At the rev-vdW-DF2 level, rhombohedral Sb2Se3 (R-3m) shows a calculated bandgap energy of 0.00 eV. In experiments on Sb2Se3 (Pnma), the band gap is 1.15 eV.
According to r²SCAN, Nb2S (P4/nmm) has a spin polarization of the current (negative for minority spin) of 0.00 %, a lowest plasma frequency ω_p along any direction of 2.33 eV, a maximum directional plasma frequency ω_p,max of 4.16 eV, a bulk resistivity times mean free path, ρ_0λ of 16.0 10⁻¹⁶ Ω m², a product of bulk resistivity and mean free path along the most favourable axis of 12.3 10⁻¹⁶ Ω m² and a ρ × λ (worst-case axis) of 39.3 10⁻¹⁶ Ω m².
At the r2SCAN+rVV10 level, Se2S (P2/c) shows a bulk modulus B_0 of 17 GPa.
According to r2SCAN+rVV10, fcc Nd (Fm-3m) has a volume of 34.9 A^3/atom. In the lab, Nd (P63/mmc) shows a volume of 34.18 Å³/atom (diffraction).
According to a calculation of effective masses (r2SCAN on HSE06's structure, without spin-orbit coupling), AgLi2PO4 (Pmn21) has a separation ΔE between the top valence band and the next lower band at the hole band edge of 0.00 eV.
According to HSE, Zn8TeSe7 (F-43m) has a formation enthalpy of -0.83 eV per atom.
At the GGA-PBEsol level, AlPt2Ti2Sb (I-42d) shows a bulk modulus B_0 of 151 GPa.
According to r2SCAN+rVV10, InCuGe2N4 (I-4) has a shear modulus G of 76 GPa and a Young modulus of 200 GPa.